Calculated properties

With GGA-PBEsol, we obtain for TaNi2In (Fm-3m, no. 225) a bulk modulus of 196 GPa.

Calculations on Ga3Al2N5 (R3m, no. 160) with r2SCAN+rVV10 yield a computed band gap of 2.91 eV. Measurements on Al0.4Ga0.6N (alloy, wurtzite, P63mc) find a band gap of 4.22 eV (film, 295 K, optical transmission).

Calculations on CuAl3 (P21/m) with GGA-PBEsol yield a density of states within about 0.2 eV of the Fermi level of 0.333 states/eV per atom.

Calculations on Tl2GeClBr3 (Immm, no. 71) with MACE-MPA-0 (machine-learned potential) yield a formation energy of -0.91 eV per atom.

Calculations on Pb5S3Se2 (C2/m) with GGA-PBEsol (remark: doubtful) yield a hole mass (harmonic mean over directions) of 0.117 m_e.

With HSE, we obtain for C15 NaPt2 (Fd-3m, no. 227) a formation energy of -0.42 eV per atom.

With HSE, we obtain for Mo5IrAl2 (P-4m2, no. 115) (remark: doubtful: it includes the strain energy of another functional's geometry) a formation energy of -0.24 eV per atom.

With r²SCAN, we obtain for BaBi2Al2O7 (R32, no. 155) (remark: doubtful) a hole mass (harmonic mean over directions) of 1.734 m_e.